Computed values

Q: What does HSE06@PBE give for rhombohedral lithium metaniobate (R3c) (uniaxial [0001] strain of -1.6%)?
A: The theoretical smallest direct gap is 5.510 eV.
As measured, unstrained LiNbO3 (R3c) has a smallest direct gap of 4.0 eV (single crystal, 298 K, direct transition).

Task: estimate the HSE06@PBE result for SnCdO2 (P4mm).
Answer: theoretical smallest direct gap 1.506 eV

Q: What does HSE06 give for a two-dimensional crystal of ZrAsBr (in-plane strain: +2%, biaxial)?
A: The theoretical smallest direct gap is 2.707 eV.

Task: estimate the PW91 result for Pb4GeSe3Te2 (Cm).
Answer: theoretical smallest direct gap 0.473 eV

Task: estimate the LAK result for NaLaHf2O6 (P4/mmm).
Answer: theoretical smallest direct gap 4.611 eV

Task: estimate the PBEsol result for ordered AlP0.25As0.75 (Amm2) (+2.25% (001) biaxial strain, out-of-plane dimension fixed).
Answer: theoretical smallest direct gap 1.241 eV

Q: What does PBE give for sodium bismuth disulfide (R-3m) (uniaxial [11-20] strain of +1%)?
A: The theoretical smallest direct gap is 1.592 eV.
In experiments on NaBiS2 (alloy, Fm-3m), the band gap is 1.4 eV (nanostructure, optical absorption).

Task: estimate the LDA (VWN) result for Mg3PbF8 (Cmmm).
Answer: theoretical smallest direct gap 3.773 eV